Computed values

Ta2O5 in C2/m, -2% biaxial strain in the (100) plane; SevenNet-0 (machine-learned potential) (remark: doubtful: it relaxed to a cell whose proportions differ from the given one's by over 8%); average volume per atom: 18.3 Å³/atom [experiment: unstrained Ta2O5 (Pmmm): volume = 12.73 Å³/atom (diffraction)]
RuPt in P4/mmm, tetragonal; HSE06 hybrid DFT; average volume per atom: 14.1 Å³/atom